DFT results

Measurements on SnSSe (alloy, P-3m1) find a band gap of 1.59 eV (nanostructure, diffuse reflectance). When SnSSe (space group Cm) (+2% biaxial strain in (001), no Poisson relaxation) is calculated with r2SCAN+D3(BJ), the computed band gap is 1.13 eV.